Calculated properties

Compound, Space group, System, lab value, Method, Result
Sc3VO, P4/mmm, -, -, DFT (r2SCAN), ρ 3.81 g/cm³; formation energy with respect to competing phases 66 meV atom⁻¹; E_coh 5.14 eV atom⁻¹; DOS at E_F 0.50 per eV per atom
vanadium monohydride, I-4m2, -, -, DFT (r2SCAN), formation energy -0.27 eV atom⁻¹
GeNb2O5, P-1, -, -, DFT (r2SCAN), ρ 4.80 g/cm³; formation energy with respect to competing phases 55 meV atom⁻¹; E_coh 6.34 eV atom⁻¹; DOS at E_F 0.16 per eV per atom
Cr5Mg2C3, R-3m, -, -, DFT (r2SCAN), ρ 4.56 g/cm³; formation energy with respect to competing phases 87 meV atom⁻¹; E_coh 4.29 eV atom⁻¹; DOS at E_F 0.47 per eV per atom
TaHfRb2Te6, Fm-3m, -, -, r2SCAN+rVV10, elastic shear modulus 22 GPa; E-modulus 58 GPa
ZnAu6Mn, Pcca, -, -, DFT (r2SCAN), formation energy -0.18 eV atom⁻¹
MoOCl2, C2/m, (100) surface, -, r2SCAN+rVV10, surface energy σ 0.13 J/m^2
GaIr4Mn3, P-6m2, -, -, DFT (r2SCAN), formation energy -0.36 eV atom⁻¹
SnCF8, P-421m, -, -, r2SCAN+rVV10, atomic volume 12.7 Å3/atom
HfV4O6, C2, -, -, r2SCAN+U, net spin moment 0.00 μ_B/atom
calcium dichloride, P42/mnm, -, CaCl2 (Pnnm): cohesive energy = 4.17 eV per atom (heats of formation), diffusion Monte Carlo on cohesion (with LDA's fixed nodes), E_coh (DMC) 4.32 eV atom⁻¹
trimanganese silicide, Pm-3m, -, "Mn3Si (D0_3, Fm-3m): ordered moment = 1.72 μB (for Mn, 4.2 K, C site)", DFT (r2SCAN), largest atom-resolved magnetic moment 3.36 μB; magnetic polarization J 0.37 T; magnitude of the spin polarisation P at the Fermi energy 4 %; energetic preference for ferromagnetism over the lowest-lying alternative ordering -118.9 meV per magnetic atom
Cu4SiO6, I-42d, -, -, r2SCAN+U, largest atom-resolved magnetic moment 0.66 μB; magnetic polarization J 0.00 T; energetic preference for ferromagnetism over the lowest-lying alternative ordering -17 meV per magnetic atom
ordered In0.25Ga0.75N, P63mc, -, "In0.25Ga0.75N (alloy, P63mc): band gap = 2.55 eV (film, 105 nm, 295 K, optical transmission)", "HSE06, with r2SCAN's spin-orbit correction", computed bandgap of the PV cell absorber 2.32 eV
MgB3N3Se, P-1, -, -, diffusion Monte Carlo on cohesion (with LDA's fixed nodes), E_coh (DMC) 5.99 eV atom⁻¹
CrMoGe4, F222, "double counting: fixed, bands: pbesol, kelvin: 600", -, "PBEsol+DMFT at 600 K with a fixed double counting, paramagnetic", DMFT bandgap E_g in the PM phase 0.0 eV; mass renormalisation factor within DMFT 1.32; DMFT Sommerfeld coefficient C_el/T per formula unit 4.7 mJ/(mol K²); largest long-lived local moment along one axis in paramagnetic DMFT 0.38 μB; largest equal-time local moment along one axis in DMFT 2.09 μB